DFT results

Crystal & Symmetry & System & measured & Method & Remark & Result \\
\hline
ideal β-cristobalite GeO2 & Fd-3m & - & GeO2 (P42/mnm): volume 9.26 Å³/atom (diffraction) & r2SCAN+D3(BJ) & - & atomic volume 21.0 Å^3/atom \\
VHf7 & P-6m2 & (0001) plane strained biaxially by -2% & - & DFT-PBEsol & doubtful & a 3.080 angstrom; unit cell dimension c 19.76 angstrom; density ρ 13.30 g/cm3; mean NN distance 2.981 angstrom; minimum distance from V to its nearest neighbors 2.817 angstrom; distance from vanadium to the furthest atom in its first coordination sphere 3.080 angstrom \\
Al2GaInZn2O8 & Pm & - & - & DFT-PBE & - & ΔE_f -2.07 eV/atom \\
PdCoRu2 & P4/mmm & - & - & DFT-PBE & - & atomic volume 13.4 Å^3/atom \\